Within DFT-r2SCAN, a sheet of AlSe is found to have an average in-plane Young's modulus of the sheet of 35.33 N/m.

the Ru-Fe-Ni compound Ru₂FeNi (C2/m) ((001)-plane biaxial strain: -2.4%) was studied in MACE-MPA-0 (machine-learned potential), where its cell volume per atom equals 12.5 Å3/atom.

As measured, unstrained GeS2 (I-42d) has a volume of 22.88 Å³/atom (diffraction). Within DFT-PBE, GeS2 (I-42d) (+1% uniaxial strain along [110]) is found to have a cell volume per atom of 25.5 Å3/atom.

As measured, unstrained NiSb2O6 (P42/mnm) has an ordered moment of 1.6 μB (for Ni, 1.5 K, neutron powder diffraction). Within DFT (LDA), nickel(II) antimonate (P-31m) (at the lattice parameters of NiAs₂O₆) is found to have a largest single-site spin moment (m_max) of 1.514 Bohr magnetons.

the lithium iron zirconium fluoride Li₂FeZrF₈ (I-4) was studied in DFT-r2SCAN, where its largest single-site spin moment (m_max) equals 3.730 Bohr magnetons.

Sn₅Ge₄Si (Cm) (under uniaxial strain of +2% in the [010] direction) was studied in revTPSS, where its cell volume per atom equals 28.6 Å3/atom.

Within DFT-PBE, Sr2ZrRuO6 (C2/m) (+3% uniaxial strain along [100], other dimensions held) is found to have a mean nearest-neighbor separation of 2.142 Å, a minimum first-shell distance around O of 2.010 Å and a maximum first-shell bond length around oxygen of 2.125 Å.

Within PBE+D3(BJ), InSbSe₄ (Cmmm) (remark: doubtful: it includes the strain energy of another functional's geometry) is found to have a formation enthalpy of -0.03 eV atom⁻¹.